| compound | symmetry | system | experiment | functional | calculated band gap [eV] |
|---|---|---|---|---|---|
| ordered In0.4Ga0.6P | Imm2 | (100) plane strained biaxially by +1.6% | In0.4Ga0.6P (alloy, F-43m): optical gap = 1.85 eV (approximate, 3.5-4 nm film made by ion implantation on GaP(111), optical absorption) | DD-RSH-CAM | 1.63 |
| ordered Ga0.5Al0.5As | Pmc21 | - | - | HSE12s | 1.80 |
| A15 Nb3Si | Pm-3n | -0.75% biaxial strain in the (001) plane | unstrained Nb3Si (Pm-3n): band gap = 0 eV (a metal, no gap) | HSE06 | 0.00 |
| Ba2RhAu | R3m | - | - | HSE06 | 0.00 |
| C2H2BClF3N | P-1 | at 1 GPa | - | HSE06+D3(BJ) | 6.36 |
| bcc antimony | - | at 2 GPa | Sb (amorphous) at ambient pressure: band gap = 0.1 eV | HSE06 | 0.00 |
| HgCdTe2 | P63mc | on the lattice of HgZnTe2 | - | PBE0 | 1.54 |
| TaWCu2Rh2 | Imm2 | - | - | r2SCAN | 0.00 |